Simulation summary

crystal; theory; theoretical widest DOS gap near the Fermi level EF [eV]; theoretical E_LUMO − E_HOMO [eV]; expt.
3R-gallium monoselenide; HISS; 2.167; 2.167; band gap 2.0 eV